compound & space group & case & method & remark & result & experiment \\
\hline
MgLi₃Cs₄SbTe₃ & P4/nmm & - & HSE06+D3 & - & calculated minimum vertical gap between the valence and conduction bands 1.43 eV; calculated band-gap energy (incl. SOC) 1.20 eV; mass per unit volume 4.62 g/cc; formation energy ΔEcp relative to the most competing phases 0 meV per atom & - \\
La-Pt-Au compound LaPt₃Au₂ & R3m & - & DFT-LDA & - & bulk modulus B 189 GPa & - \\
Sc2Ni7 & R-3m & - & r²SCAN & the magnetic order is undecided & magnetic moment per atom 0.2 μ_B/atom & - \\
sodium thorium iridium silicide Na₂Th₂Ir₅Si₅ & P4/nmm & - & r2SCAN+rVV10 & - & magnetic moment per atom 0.0 μ_B/atom & - \\
Re4C2N & P63/mmc & no spin & r²SCAN & - & E_form 0.2 eV/atom & - \\
ScPdB3 & P-6m2 & - & GGA-PBEsol & - & bulk modulus B 207 GPa & - \\
Rh-Be compound Rh₄Be₃ & I4/mmm & - & DFT-LDA & - & V/N 11 Å^3/atom & - \\
titanium nitride Ti₉N₇ & P1̄ & - & r²SCAN & - & E_form -1.8 eV/atom & - \\
potassium iron tungsten oxide K₆FeW₂O₁₂ & C2/m & - & r2SCAN+U & - & mass per unit volume 3.80 g/cc; formation energy ΔEcp relative to the most competing phases 33 meV per atom & - \\
Rb2GdScO4 & Pbcm & - & r²SCAN & - & G 52 GPa; Young's modulus E 131 GPa & - \\
Hf-Ni compound HfNi₃ & I4/mmm & - & r²SCAN & - & mean energy for a set of vacant lattice sites 1.79 eV & - \\
Mn-Pt-Al compound MnPt₄Al₃ & I4/mmm & - & r²SCAN & - & E_form -0.9 eV/atom & - \\
CrLiSiO₄ & P4₁22 & neutral V_O, in the oxygen-rich limit & r2SCAN+U & - & formation enthalpy 6.1 eV & - \\
lead scandium zirconium sulfide PbSc₂ZrS₆ & C2/m & - & r2SCAN+rVV10 & - & calculated minimum vertical gap between the valence and conduction bands 2.04 eV & - \\
mercury cadmium telluride HgCd₇Te₈ & F4̄3m & - & HSE06+D3 & - & magnetic moment per atom 0.0 μ_B/atom & - \\
scandium nitride Sc₁₃N₁₅ & P4/nmm & - & r²SCAN & - & magnetic moment per atom 0.0 μ_B/atom & - \\
nickel tin germanide Ni₄SnGe & P2₁/m & (210) facet, spin polarization neglected & r²SCAN & - & surface formation energy 1.3 J m⁻² & - \\
Cu2CdSiTe4 & Pmn21 & - & r²SCAN & - & V/N 28 Å^3/atom & - \\
InCuAsO₃I & P1̄ & - & r2SCAN+rVV10 & - & G 13 GPa; Young's modulus E 34 GPa & - \\
MgSnN2 & Pna21 & - & HSE & - & calculated minimum vertical gap between the valence and conduction bands 2.30 eV; calculated band-gap energy (incl. SOC) 2.30 eV & MgSnN2 (alloy, Fm-3m): band gap = 2.3 eV \\
cesium strontium ruthenium arsenide CsSrRu₄As₄ & P4/mmm & (001) facet & GGA-PBEsol & - & work function φ 1.1 eV & - \\
Mg3Ag5 & Cmmm & - & r²SCAN & - & V/N 18 Å^3/atom & - \\
silver tantalum oxide AgTaO₃ & R3̄c & - & TASK & - & calculated Eg,dir^TASK − Eg,fund^TASK 0.08 eV & - \\
copper hafnium telluride CuHfTe₂ & P3m1 & - & r²SCAN & - & magnetic moment per atom 0.0 μ_B/atom & - \\